Relaxed structures from a DFT study of Si on S's site in ZnS (F-43m)

They can include metastable forms and reference structures, such as a clean host or a free molecule. Learned potentials proposed many of the starting structures, and made any amorphous part.

A periodic cell (S63SiZn64, charge -2), relaxed in r2SCAN:
128
Lattice="-10.7802 0 10.7802 0 10.7802 10.7802 -10.7802 10.7802 0" pbc="T T T"
Zn -5.38 2.696 2.694
Zn -8.087 5.404 2.693
Zn -10.778 8.125 2.693
Zn -13.438 10.783 2.694
S -4.047 4.048 4.047
S -6.732 6.734 4.047
S -9.427 9.395 4.08
S -12.171 12.133 4.085
Zn -8.086 2.696 5.4
Zn -2.704 2.692 5.398
Zn -10.788 5.393 5.394
Zn -5.392 5.391 5.389
Zn -13.473 8.087 5.388
Zn -8.093 8.082 5.395
Zn -16.167 10.774 5.393
Zn -10.78 10.783 5.352
S -6.733 4.048 6.733
S -9.44 6.739 6.735
S -4.043 6.737 6.737
S -12.126 9.432 6.739
S -6.732 9.428 6.74
S -14.823 12.122 6.737
S -9.435 12.128 6.732
S -12.133 14.828 6.742
Zn -10.776 2.693 8.127
Zn -5.382 2.693 8.076
Zn -13.474 5.388 8.086
Zn -8.095 5.404 8.074
Zn -2.694 5.391 8.086
Zn -16.173 8.087 8.088
Zn -10.787 8.083 8.084
Zn -5.391 8.089 8.084
Zn -18.866 10.783 8.123
Zn -13.478 10.774 8.082
Zn -8.087 10.785 8.072
Zn -10.779 13.476 8.074
S -9.421 4.083 9.392
S -12.125 6.733 9.435
S -6.731 6.743 9.426
S -14.821 9.432 9.434
S -9.431 9.432 9.432
S -4.046 9.428 9.426
S -17.475 12.133 9.39
S -12.128 12.127 9.432
S -6.738 12.125 9.433
S -14.818 14.828 9.428
S -9.433 14.822 9.433
S -12.133 17.514 9.427
Zn -13.434 2.693 10.784
Zn -10.777 5.35 10.783
Zn -18.867 8.125 10.782
Zn -13.476 8.083 10.773
Zn -8.087 8.076 10.781
Zn -21.513 10.825 10.828
Zn -16.207 10.783 10.78
Zn -10.783 10.778 10.777
Zn -5.377 10.784 10.782
Zn -18.905 13.435 10.82
Zn -13.485 13.476 10.781
Zn -8.083 13.478 10.778
Zn -16.16 16.184 10.788
Zn -10.779 16.183 10.781
Zn -13.482 18.862 10.786
S -12.168 4.083 12.139
S -14.826 6.739 12.121
S -9.432 6.732 12.128
S -17.479 9.395 12.133
S -12.128 9.432 12.129
S -6.737 9.432 12.126
Si -20.213 12.14 12.126
S -14.827 12.128 12.125
S -9.432 12.125 12.128
S -4.038 12.127 12.13
S -12.127 14.822 12.128
S -6.738 14.822 12.128
S -17.476 14.864 12.118
S -14.82 17.52 12.134
S -9.433 17.521 12.127
S -12.167 20.174 12.123
Zn -18.914 10.827 13.425
Zn -21.52 13.435 13.435
Zn -13.486 5.404 13.466
Zn -16.165 8.082 13.468
Zn -10.779 8.076 13.473
Zn -13.489 10.784 13.473
Zn -8.083 10.778 13.478
Zn -16.211 13.474 13.472
Zn -10.782 13.478 13.477
Zn -18.868 16.132 13.473
Zn -13.479 16.174 13.483
Zn -16.169 18.863 13.482
S -12.134 6.742 14.829
S -14.82 9.428 14.828
S -9.434 9.432 14.824
S -12.127 12.125 14.822
S -6.737 12.127 14.824
S -14.823 14.817 14.82
S -9.432 14.822 14.822
S -17.52 17.515 14.821
S -12.124 17.516 14.82
S -14.824 20.212 14.822
S -17.483 12.117 14.858
S -20.223 14.864 14.864
Zn -18.869 13.474 16.129
Zn -13.475 8.089 16.17
Zn -16.164 10.793 16.177
Zn -10.779 10.784 16.183
Zn -13.477 13.483 16.173
Zn -21.553 16.183 16.18
Zn -16.172 16.168 16.169
Zn -18.859 18.864 16.172
S -12.134 9.428 17.515
S -14.823 12.134 17.517
S -9.43 12.127 17.523
S -17.521 14.818 17.517
S -12.124 14.817 17.52
S -20.206 17.519 17.52
S -14.823 17.517 17.518
S -17.519 20.212 17.517
Zn -13.483 10.794 18.857
Zn -16.168 13.483 18.863
Zn -18.858 16.173 18.862
Zn -21.554 18.862 18.859
S -12.163 12.116 20.178
S -14.821 14.817 20.216
S -17.52 17.515 20.216
S -20.218 20.174 20.174
Zn -16.167 16.173 21.552

A periodic cell (S63SiZn64, atomic moments summing to 1.1 μB), relaxed in r2SCAN:
128
Lattice="-10.7802 0 10.7802 0 10.7802 10.7802 -10.7802 10.7802 0" pbc="T T T"
Zn -2.704 5.394 2.692
Zn -10.771 8.118 2.686
Zn -5.387 8.08 2.698
Zn -0.065 2.75 2.756
S -4.04 4.037 4.043
S -6.734 6.728 4.045
S -9.411 9.418 4.066
S -12.137 12.107 4.052
Zn -2.699 2.695 5.395
Zn -5.389 5.388 5.39
Zn -13.474 8.086 5.387
Zn -8.08 8.076 5.398
Zn -2.691 8.075 5.386
Zn -10.763 10.766 5.39
Zn -5.354 10.76 5.426
Zn -8.07 13.472 5.403
Zn -10.779 16.172 5.398
S -6.736 4.037 6.739
S -9.436 6.733 6.737
S -4.042 6.73 6.738
S -12.129 9.431 6.739
S -6.732 9.421 6.748
S -14.822 12.122 6.737
S -9.43 12.125 6.739
S -12.128 14.818 6.737
Zn -2.73 10.763 8.049
Zn -5.385 2.695 8.08
Zn -13.479 5.396 8.082
Zn -8.087 5.396 8.072
Zn -16.173 8.086 8.086
Zn -10.781 8.085 8.083
Zn -5.392 8.075 8.09
Zn -0.003 8.081 8.082
Zn -13.474 10.777 8.088
Zn -8.084 10.778 8.085
Zn -10.778 13.474 8.086
Zn -5.393 13.477 8.085
Zn -13.475 16.169 8.086
S -9.453 4.054 9.407
S -12.13 6.738 9.431
S -6.74 6.723 9.435
S -14.825 9.431 9.435
S -9.433 9.428 9.433
S -4.048 9.423 9.429
S -17.507 12.105 9.421
S -12.127 12.126 9.433
S -6.738 12.125 9.432
S -14.824 14.817 9.433
S -9.432 14.822 9.432
S -12.128 17.511 9.432
Zn -8.042 2.744 10.695
Zn -10.781 5.399 10.779
Zn -18.871 8.117 10.793
Zn -13.478 8.085 10.78
Zn -8.083 8.085 10.778
Zn -2.695 8.084 10.778
Zn -16.175 10.764 10.803
Zn -10.78 10.779 10.78
Zn -5.391 10.778 10.778
Zn -13.475 13.473 10.782
Zn -8.085 13.476 10.78
Zn -16.166 16.17 10.782
Zn -10.777 16.173 10.784
S -12.142 4.046 12.112
S -14.823 6.733 12.127
S -9.433 6.737 12.127
S -12.127 9.427 12.127
S -6.738 9.428 12.128
Si -20.201 12.057 12.138
S -14.821 12.124 12.13
S -9.433 12.124 12.127
S -4.044 12.127 12.123
S -17.518 14.815 12.133
S -12.128 14.821 12.128
S -6.737 14.822 12.127
S -14.823 17.514 12.126
S -9.433 17.523 12.128
S -12.126 20.222 12.097
S -17.51 9.43 12.16
Zn -8.086 5.396 13.472
Zn -10.782 8.085 13.477
Zn -13.475 10.778 13.477
Zn -8.085 10.78 13.475
Zn -2.693 10.768 13.454
Zn -16.163 13.47 13.486
Zn -10.78 13.476 13.475
Zn -5.391 13.475 13.473
Zn -13.47 16.177 13.477
Zn -8.088 16.173 13.472
Zn -16.169 18.865 13.475
Zn -18.812 10.849 13.56
S -12.125 6.723 14.82
S -14.814 9.421 14.828
S -9.432 9.428 14.822
S -12.128 12.125 14.823
S -6.738 12.126 14.822
S -20.199 14.824 14.834
S -14.817 14.833 14.821
S -9.434 14.822 14.823
S -17.518 17.516 14.821
S -12.121 17.534 14.81
S -14.821 20.212 14.819
S -17.439 12.138 14.904
Zn -8.085 8.084 16.171
Zn -10.782 10.778 16.169
Zn -5.391 10.778 16.166
Zn -13.478 13.478 16.165
Zn -8.087 13.475 16.169
Zn -16.169 16.173 16.171
Zn -10.784 16.182 16.158
S -12.131 9.422 17.511
S -14.822 12.138 17.518
S -9.437 12.128 17.515
S -17.516 14.835 17.528
S -12.136 14.84 17.499
S -20.213 17.513 17.518
S -14.825 17.522 17.516
S -17.518 20.211 17.514
Zn -10.801 13.483 18.839
Zn -8.1 10.769 18.86
Zn -18.863 16.178 18.873
S -12.207 12.152 20.13
S -14.837 14.837 20.208
S -17.528 17.534 20.222
S -20.232 20.212 20.201
Zn -10.84 10.87 21.472
Zn -13.495 13.479 21.543
Zn -16.18 16.18 21.557

A periodic cell (S63SiZn64, charge +2), relaxed in r2SCAN with forces of up to 0.11 eV/Å left:
128
Lattice="-10.7802 0 10.7802 0 10.7802 10.7802 -10.7802 10.7802 0" pbc="T T T"
Zn -8.133 8.147 0.016
Si -10.408 11.175 1.894
Zn -8.037 5.358 2.703
Zn -5.428 8.113 2.699
Zn -8.27 10.617 2.782
Zn -10.682 7.892 2.885
S -11.689 11.915 3.638
S -4.001 4.032 3.997
S -6.681 6.683 4.061
S -9.342 9.159 4.28
Zn -5.461 10.774 5.333
Zn -8.058 2.697 5.362
Zn -5.347 5.379 5.401
Zn -8.083 13.448 5.391
Zn -10.635 10.64 5.464
Zn -2.899 2.954 5.646
Zn -7.947 7.907 5.572
S -6.697 4.013 6.742
S -3.998 6.721 6.75
S -12.14 9.431 6.735
S -14.79 12.096 6.736
S -9.417 12.115 6.748
S -12.058 14.839 6.749
S -9.43 6.644 6.82
S -6.68 9.404 6.791
Zn -8.04 5.345 8.113
Zn -10.773 8.084 8.077
Zn -5.331 8.067 8.12
Zn -13.446 10.759 8.131
Zn -8.053 10.763 8.094
Zn -10.746 13.445 8.127
Zn -16.129 13.47 8.091
Zn -13.429 16.197 8.118
S -9.482 4.01 9.434
S -6.704 6.717 9.448
S -12.155 6.759 9.404
S -14.852 9.442 9.431
S -9.428 9.427 9.421
S -17.498 12.1 9.424
S -12.121 12.127 9.446
S -6.721 12.129 9.427
S -14.791 14.829 9.436
S -9.415 14.821 9.435
S -12.046 17.527 9.439
S -3.984 9.442 9.452
Zn -10.811 0.446 10.414
Zn -7.788 2.982 10.498
Zn -10.775 5.475 10.736
Zn -13.422 18.838 10.706
Zn -13.492 8.105 10.765
Zn -8.068 8.095 10.752
Zn -16.168 10.759 10.835
Zn -10.765 10.776 10.78
Zn -5.39 10.78 10.767
Zn -13.465 13.473 10.794
Zn -8.073 13.47 10.778
Zn -16.088 16.22 10.796
Zn -10.737 16.154 10.818
S -12.213 4.141 12.027
S -14.876 6.783 12.1
S -9.436 6.766 12.104
S -12.139 9.441 12.11
S -6.724 9.434 12.113
S -14.829 12.132 12.131
S -9.427 12.13 12.12
S -4 12.109 12.105
S -12.119 14.819 12.129
S -6.707 14.804 12.118
S -17.491 14.855 12.145
S -14.747 17.574 12.14
S -17.569 9.455 12.158
S -9.389 17.49 12.15
S -11.884 20.175 12.307
Zn -13.523 5.499 13.438
Zn -8.068 5.476 13.445
Zn -2.746 10.684 13.406
Zn -5.377 13.445 13.448
Zn -10.79 8.12 13.454
Zn -5.382 8.111 13.467
Zn -13.478 10.782 13.472
Zn -8.086 10.781 13.454
Zn -16.209 13.413 13.489
Zn -10.773 13.471 13.473
Zn -13.479 16.128 13.481
Zn -11.038 3.199 13.655
S -12.135 6.759 14.802
S -14.843 9.442 14.809
S -9.439 9.448 14.803
S -17.636 12.073 14.761
S -12.143 12.14 14.808
S -6.723 12.126 14.797
S -14.878 14.811 14.795
S -9.413 14.813 14.816
S -20.17 14.904 14.838
S -17.506 17.551 14.812
S -14.805 20.22 14.837
S -12.169 17.44 14.882
Zn -13.497 8.103 16.147
Zn -8.089 8.12 16.147
Zn -10.793 10.799 16.136
Zn -5.404 10.792 16.149
Zn -13.516 13.478 16.134
Zn -10.769 5.497 16.185
Zn -10.755 16.138 16.175
Zn -16.186 16.176 16.159
Zn -13.484 18.844 16.189
S -14.913 12.145 17.439
S -12.14 9.444 17.479
S -9.43 12.144 17.48
S -17.557 14.841 17.492
S -12.183 14.855 17.467
S -14.864 17.531 17.514
S -20.207 17.582 17.53
S -17.519 20.236 17.505
Zn -13.577 10.768 18.72
Zn -10.801 13.527 18.722
Zn -8.105 10.793 18.82
Zn -16.204 13.497 18.834
Zn -13.506 16.192 18.844
Zn -10.778 8.17 18.86
Zn -18.882 16.191 18.858
Zn -16.202 18.875 18.866
S -12.322 12.274 19.964
S -14.893 14.876 20.181
S -17.583 17.57 20.211
S -20.263 20.335 20.229
Zn -13.562 13.514 21.491
Zn -16.229 16.219 21.541

A periodic cell (S63SiZn64, charge +4), relaxed in r2SCAN:
128
Lattice="-10.7802 0 10.7802 0 10.7802 10.7802 -10.7802 10.7802 0" pbc="T T T"
Zn -2.754 5.39 2.683
Zn -5.387 8.011 2.68
Zn -0.321 2.889 2.874
Zn -7.851 10.379 2.931
S -4.053 4.031 4.032
S -6.75 6.72 4.031
S -9.485 9.395 4.067
S -12.141 12.091 4.055
Zn -2.748 2.689 5.392
Zn -5.395 5.383 5.383
Zn -8.1 8.011 5.393
Zn -13.48 8.086 5.392
Zn -2.706 8.082 5.378
Zn -10.795 10.771 5.434
Zn -0.226 5.61 5.594
Zn -5.17 10.538 5.613
Zn -8.106 13.501 5.65
S -6.749 4.03 6.725
S -9.466 6.729 6.735
S -4.051 6.737 6.73
S -12.138 9.426 6.737
S -6.787 9.422 6.73
S -14.826 12.105 6.731
S -12.138 14.79 6.735
S -9.463 12.104 6.776
Zn -5.387 2.688 8.026
Zn -8.1 5.39 8.021
Zn -2.705 5.392 8.076
Zn -10.794 8.09 8.084
Zn -5.404 8.082 8.075
Zn -13.476 10.773 8.084
Zn -8.091 10.78 8.132
Zn -2.725 10.779 8.057
Zn -10.794 13.479 8.135
Zn -5.396 13.479 8.129
Zn -8.088 16.172 8.13
S -9.488 4.059 9.4
S -12.141 6.742 9.419
S -6.788 6.739 9.416
S -14.823 9.426 9.422
S -9.451 9.433 9.424
S -4.058 9.429 9.417
S -17.504 12.087 9.413
S -12.135 12.115 9.427
S -6.742 12.125 9.434
S -14.828 14.789 9.423
S -9.438 14.821 9.435
S -12.14 17.52 9.422
Zn -7.894 2.902 10.434
Zn -5.181 5.617 10.547
Zn -0.325 10.469 10.456
Zn -10.803 5.431 10.758
Zn -13.476 8.09 10.767
Zn -8.092 8.14 10.768
Zn -2.724 8.077 10.768
Zn -16.127 10.771 10.765
Zn -10.782 10.785 10.78
Zn -5.402 10.781 10.776
Zn -13.429 13.477 10.77
Zn -8.095 13.469 10.786
Zn -2.76 13.46 10.768
Zn -10.79 16.166 10.771
Zn -5.408 16.159 10.776
Zn -8.11 18.803 10.769
S -12.153 4.058 12.077
S -14.823 6.728 12.096
S -9.472 6.783 12.09
S -17.495 9.396 12.077
S -12.138 9.434 12.11
S -6.745 9.44 12.121
S -14.79 12.105 12.099
S -9.444 12.124 12.118
S -4.061 12.127 12.124
S -12.127 14.82 12.123
S -6.745 14.816 12.115
S -9.438 17.497 12.123
S -12.143 20.198 12.147
S -14.828 17.52 12.155
S -17.64 14.732 12.258
Si -19.122 13.313 13.243
Zn -8.087 5.687 13.477
Zn -10.795 8.141 13.47
Zn -5.39 8.148 13.474
Zn -13.431 10.78 13.47
Zn -8.1 10.796 13.461
Zn -2.748 10.782 13.457
Zn -15.922 13.494 13.458
Zn -10.775 13.47 13.465
Zn -5.423 13.474 13.468
Zn -8.092 16.136 13.468
Zn -13.433 16.169 13.473
Zn -10.792 18.803 13.451
S -17.693 12.288 14.658
S -20.088 14.752 14.726
S -12.144 6.74 14.776
S -14.833 9.423 14.775
S -9.44 9.44 14.815
S -12.128 12.125 14.817
S -6.748 12.121 14.812
S -9.446 14.816 14.815
S -12.134 17.522 14.829
S -14.815 20.22 14.831
S -14.799 14.854 14.852
S -17.48 17.565 14.859
Zn -8.092 13.473 16.136
Zn -8.087 8.146 16.17
Zn -10.786 10.781 16.157
Zn -5.408 10.787 16.151
Zn -13.434 13.478 16.162
Zn -16.149 16.197 16.191
Zn -10.786 16.159 16.151
S -12.145 9.431 17.503
S -9.437 12.126 17.498
S -14.837 12.157 17.505
S -12.137 14.833 17.515
S -17.486 14.857 17.547
S -20.186 17.521 17.514
S -14.818 17.528 17.523
S -17.509 20.219 17.523
Zn -10.796 8.077 18.836
Zn -8.106 10.778 18.808
Zn -10.796 13.458 18.796
Zn -13.482 16.176 18.86
Zn -16.169 18.866 18.861
S -12.153 12.153 20.188
S -14.823 14.832 20.207
S -17.511 17.522 20.208
S -20.195 20.197 20.197

A periodic cell (S63SiZn64, charge -1, atomic moments summing to 0.6 μB), relaxed in r2SCAN:
128
Lattice="-10.7802 0 10.7802 0 10.7802 10.7802 -10.7802 10.7802 0" pbc="T T T"
Zn -10.783 8.105 2.695
Zn -5.379 8.071 2.695
Zn -13.427 10.787 2.682
Zn -8.106 10.775 2.703
S -4.037 4.035 4.04
S -6.731 6.719 4.048
S -12.08 12.164 3.999
S -9.425 9.375 4.089
Zn -10.771 10.785 5.349
Zn -8.09 2.69 5.397
Zn -5.387 5.378 5.391
Zn -13.475 8.091 5.39
Zn -8.083 8.066 5.404
Zn -16.164 10.781 5.393
Zn -5.378 10.78 5.402
Zn -13.451 13.456 5.367
S -6.738 4.036 6.741
S -9.442 6.732 6.742
S -4.042 6.73 6.738
S -12.13 9.449 6.728
S -6.734 9.424 6.746
S -14.821 12.136 6.738
S -9.43 12.124 6.729
S -12.125 14.817 6.735
Zn -8.091 5.399 8.076
Zn -16.169 8.091 8.086
Zn -10.787 8.099 8.072
Zn -5.392 8.083 8.088
Zn -18.873 10.785 8.125
Zn -13.48 10.781 8.083
Zn -8.086 10.783 8.079
Zn -2.705 10.78 8.073
Zn -16.193 13.457 8.108
Zn -10.774 13.47 8.078
Zn -13.478 16.158 8.084
Zn -10.781 18.846 8.07
S -9.466 4.095 9.391
S -6.738 6.734 9.434
S -12.145 6.764 9.417
S -9.432 9.433 9.432
S -4.049 9.425 9.43
S -14.836 9.451 9.435
S -12.128 12.127 9.432
S -6.735 12.126 9.433
S -14.827 14.815 9.436
S -9.433 14.819 9.431
S -12.133 17.499 9.427
S -17.563 12.163 9.476
Zn -16.167 5.391 10.775
Zn -10.8 5.413 10.764
Zn -18.862 8.104 10.781
Zn -13.49 8.1 10.773
Zn -8.086 8.085 10.782
Zn -21.536 10.774 10.772
Zn -16.216 10.787 10.793
Zn -10.781 10.782 10.779
Zn -5.382 10.783 10.782
Zn -13.482 13.47 10.786
Zn -8.083 13.478 10.779
Zn -16.166 16.175 10.787
Zn -10.776 16.175 10.785
Zn -13.485 18.851 10.78
Zn -8.187 2.81 10.852
S -12.154 4.083 12.105
S -14.817 6.732 12.121
S -9.431 6.738 12.129
S -17.484 9.387 12.145
S -12.128 9.433 12.127
S -6.735 9.433 12.13
Si -20.213 12.041 12.129
S -14.831 12.125 12.13
S -9.432 12.127 12.128
S -4.032 12.125 12.126
S -12.13 14.819 12.127
S -6.733 14.819 12.129
S -14.826 17.513 12.135
S -9.432 17.52 12.128
S -12.159 20.167 12.111
S -17.49 14.863 12.151
Zn -10.674 2.812 13.403
Zn -13.479 5.395 13.468
Zn -10.778 8.085 13.474
Zn -13.482 10.784 13.474
Zn -8.083 10.783 13.476
Zn -16.192 13.461 13.492
Zn -10.782 13.478 13.477
Zn -5.382 13.47 13.47
Zn -18.843 16.194 13.493
Zn -13.477 16.171 13.481
Zn -8.088 16.175 13.471
Zn -16.153 18.881 13.483
S -12.125 6.734 14.822
S -14.815 9.425 14.826
S -9.43 9.433 14.824
S -12.128 12.126 14.824
S -6.735 12.127 14.825
S -14.822 14.822 14.824
S -9.431 14.819 14.826
S -17.497 17.546 14.839
S -12.133 17.514 14.827
S -14.806 20.232 14.822
S -17.48 12.105 14.863
S -20.177 14.877 14.866
Zn -13.473 8.083 16.167
Zn -10.778 10.783 16.177
Zn -18.844 13.462 16.155
Zn -13.48 13.479 16.173
Zn -21.554 16.18 16.18
Zn -16.166 16.172 16.174
Zn -10.786 16.172 16.17
Zn -18.857 18.88 16.184
S -12.13 9.424 17.51
S -14.822 12.127 17.518
S -9.433 12.125 17.527
S -17.511 14.824 17.523
S -12.132 14.824 17.514
S -20.201 17.513 17.514
S -14.821 17.523 17.518
S -17.513 20.23 17.528
Zn -16.164 13.479 18.864
Zn -10.8 13.461 18.881
Zn -18.858 16.172 18.866
Zn -13.478 16.171 18.863
S -12.162 12.103 20.174
S -14.821 14.822 20.213
S -17.51 17.514 20.209
S -20.218 20.154 20.166
Zn -13.451 13.46 21.543

A periodic cell (S63SiZn64, charge +1, atomic moments summing to 1.6 μB), relaxed in r2SCAN:
128
Lattice="-10.7802 0 10.7802 0 10.7802 10.7802 -10.7802 10.7802 0" pbc="T T T"
Zn -5.397 2.698 2.698
Zn -8.081 5.383 2.698
Zn -2.712 5.409 2.704
Zn -5.373 8.069 2.705
Zn -0.103 2.797 2.798
Zn -7.978 10.672 2.801
S -4.041 4.041 4.042
S -6.736 6.737 4.044
S -9.448 9.418 4.055
S -12.14 12.11 4.055
Zn -8.082 2.698 5.383
Zn -2.71 2.706 5.405
Zn -5.388 5.391 5.392
Zn -0.009 5.409 5.407
Zn -13.476 8.083 5.391
Zn -8.075 8.069 5.407
Zn -2.696 8.084 5.391
Zn -10.779 10.78 5.419
Zn -5.371 10.772 5.408
Zn -8.085 13.475 5.417
S -6.738 4.041 6.739
S -9.439 6.736 6.736
S -4.042 6.736 6.738
S -12.129 9.427 6.74
S -6.736 9.43 6.736
S -14.822 12.119 6.737
S -9.432 12.125 6.747
S -12.127 14.822 6.736
Zn -5.374 2.705 8.069
Zn -8.077 5.409 8.067
Zn -2.697 5.391 8.083
Zn -16.168 8.083 8.084
Zn -10.779 8.088 8.088
Zn -5.389 8.084 8.084
Zn -0.01 8.069 8.068
Zn -13.471 10.78 8.089
Zn -8.081 10.776 8.092
Zn -2.713 10.771 8.067
Zn -10.783 13.478 8.092
Zn -5.393 13.473 8.088
Zn -8.085 16.166 8.088
S -9.446 4.053 9.42
S -12.13 6.737 9.43
S -6.737 6.734 9.433
S -14.82 9.427 9.43
S -9.434 9.43 9.432
S -4.041 9.43 9.432
S -17.505 12.109 9.42
S -12.127 12.123 9.433
S -6.737 12.126 9.433
S -14.824 14.821 9.433
S -9.431 14.82 9.433
S -12.128 17.517 9.432
Zn -7.981 2.797 10.677
Zn -0.106 10.672 10.675
Zn -10.78 5.417 10.781
Zn -5.373 5.409 10.771
Zn -13.472 8.088 10.781
Zn -8.082 8.092 10.777
Zn -2.711 8.069 10.77
Zn -16.141 10.78 10.78
Zn -10.778 10.781 10.782
Zn -5.397 10.777 10.777
Zn -13.468 13.478 10.777
Zn -8.086 13.473 10.782
Zn -2.722 13.475 10.781
Zn -10.784 16.163 10.777
Zn -5.393 16.166 10.781
Zn -8.085 18.837 10.78
S -12.14 4.053 12.114
S -14.824 6.736 12.121
S -9.432 6.745 12.128
S -17.505 9.418 12.112
S -12.127 9.43 12.126
S -6.737 9.43 12.129
Si -20.213 12.133 12.127
S -14.813 12.125 12.128
S -9.432 12.125 12.128
S -4.051 12.125 12.128
S -17.504 14.834 12.143
S -12.127 14.82 12.129
S -6.738 14.82 12.126
S -14.821 17.516 12.135
S -9.432 17.507 12.128
S -12.14 20.197 12.144
Zn -8.085 5.418 13.475
Zn -10.783 8.092 13.478
Zn -5.394 8.088 13.475
Zn -13.468 10.776 13.479
Zn -8.087 10.781 13.473
Zn -2.724 10.78 13.474
Zn -16.143 13.475 13.475
Zn -10.778 13.473 13.474
Zn -13.471 16.166 13.475
Zn -10.779 18.837 13.475
S -12.128 6.734 14.823
S -14.824 9.43 14.824
S -9.431 9.43 14.823
S -17.505 12.14 14.835
S -12.127 12.126 14.823
S -6.737 12.123 14.823
S -20.198 14.834 14.836
S -14.82 14.823 14.826
S -9.434 14.82 14.822
S -17.514 17.517 14.826
S -12.129 17.513 14.825
S -14.824 20.208 14.825
Zn -8.086 8.088 16.167
Zn -10.783 10.777 16.163
Zn -5.394 10.78 16.166
Zn -13.473 13.473 16.168
Zn -16.168 16.172 16.172
Zn -10.779 16.166 16.167
S -12.128 9.43 17.519
S -14.822 12.132 17.518
S -9.432 12.125 17.509
S -17.514 14.823 17.52
S -12.13 14.823 17.515
S -20.205 17.516 17.519
S -14.822 17.516 17.518
S -17.515 20.207 17.516
Zn -8.086 10.78 18.836
Zn -10.78 13.475 18.838
Zn -13.477 16.172 18.863
S -12.14 12.139 20.201
S -14.825 14.823 20.21
S -17.515 17.513 20.211
S -20.197 20.197 20.201

A periodic cell (S63SiZn64, charge +3, atomic moments summing to 0.5 μB), relaxed in r2SCAN:
128
Lattice="-10.7802 0 10.7802 0 10.7802 10.7802 -10.7802 10.7802 0" pbc="T T T"
Zn -8.082 8.078 0.04
Zn -2.814 5.441 2.679
Zn -10.74 8.088 2.702
Zn -0.49 2.934 2.865
S -4.072 4.043 4.029
S -6.752 6.76 4.029
S -9.416 9.525 3.991
S -12.202 12.083 4.055
Zn -8.087 8.133 5.349
Zn -2.789 2.689 5.399
Zn -5.413 5.41 5.372
Zn -13.48 8.093 5.388
Zn -2.704 8.077 5.402
Zn -10.767 10.784 5.403
Zn -5.247 10.669 5.532
Zn -7.949 13.353 5.543
Zn -0.279 5.62 5.636
S -6.755 4.048 6.715
S -4.042 6.714 6.746
S -9.458 6.799 6.682
S -12.141 9.457 6.716
S -14.861 12.1 6.732
S -12.151 14.768 6.745
S -6.741 9.408 6.766
S -9.441 12.118 6.758
Zn -5.422 2.687 8.032
Zn -8.095 5.46 7.971
Zn -16.178 8.092 8.086
Zn -10.802 8.113 8.062
Zn -5.387 8.073 8.089
Zn -13.483 10.783 8.081
Zn -8.086 10.769 8.107
Zn -2.695 10.76 8.095
Zn -10.767 13.464 8.13
Zn -5.396 13.475 8.107
Zn -13.501 16.142 8.104
Zn -8.083 16.158 8.141
Zn -10.783 18.828 8.086
S -9.521 4.147 9.318
S -6.781 6.724 9.428
S -12.164 6.778 9.402
S -9.451 9.428 9.425
S -4.043 9.412 9.447
S -14.848 9.455 9.421
S -17.543 12.097 9.406
S -12.131 12.112 9.428
S -6.747 12.126 9.433
S -14.838 14.755 9.433
S -9.438 14.817 9.45
S -12.142 17.492 9.434
Zn -8.045 2.877 10.376
Zn -0.319 10.468 10.485
Zn -5.241 5.527 10.591
Zn -10.822 5.47 10.738
Zn -13.5 8.116 10.76
Zn -8.103 8.121 10.77
Zn -16.16 10.784 10.793
Zn -10.78 10.78 10.781
Zn -5.412 10.774 10.77
Zn -13.435 13.458 10.795
Zn -8.09 13.467 10.793
Zn -2.786 13.465 10.755
Zn -10.78 16.167 10.791
Zn -5.417 16.178 10.776
Zn -13.514 18.817 10.786
S -12.229 4.122 12.044
S -9.456 6.743 12.106
S -14.871 6.787 12.099
S -12.126 9.419 12.112
S -6.756 9.432 12.121
S -17.55 9.497 12.136
S -14.788 12.1 12.126
S -9.445 12.123 12.124
S -4.077 12.128 12.122
S -12.12 14.818 12.129
S -6.752 14.83 12.12
S -9.434 17.518 12.133
S -14.852 17.479 12.159
S -12.159 20.185 12.153
S -17.611 14.585 12.251
Si -19.316 13.196 12.853
Zn -8.071 5.526 13.429
Zn -16.197 8.121 13.475
Zn -10.783 8.119 13.467
Zn -5.425 8.104 13.471
Zn -13.435 10.758 13.48
Zn -8.1 10.794 13.464
Zn -2.782 10.759 13.451
Zn -10.775 13.47 13.477
Zn -5.435 13.479 13.466
Zn -13.422 16.169 13.486
Zn -8.088 16.167 13.477
Zn -18.702 10.849 13.602
Zn -15.977 13.369 13.613
S -20.034 14.472 14.539
S -12.145 6.723 14.781
S -14.792 9.407 14.82
S -9.444 9.435 14.813
S -12.124 12.122 14.825
S -6.76 12.13 14.816
S -9.447 14.833 14.815
S -17.525 17.499 14.832
S -12.118 17.554 14.819
S -14.853 20.196 14.825
S -14.78 14.857 14.856
S -17.321 12.081 15.001
Zn -8.101 8.109 16.147
Zn -5.434 10.773 16.148
Zn -8.106 13.488 16.141
Zn -10.795 10.771 16.166
Zn -13.44 13.476 16.181
Zn -16.154 16.179 16.192
Zn -10.787 16.185 16.15
S -12.121 9.408 17.533
S -9.446 12.128 17.495
S -17.511 14.851 17.541
S -12.138 14.854 17.51
S -20.198 17.494 17.513
S -14.833 17.542 17.515
S -17.534 20.199 17.509
S -14.773 12.146 17.568
Zn -8.118 10.77 18.804
Zn -10.807 13.47 18.787
Zn -13.494 16.19 18.85
S -12.126 12.166 20.221
S -14.841 14.85 20.199
S -17.528 17.541 20.222
S -20.198 20.196 20.209
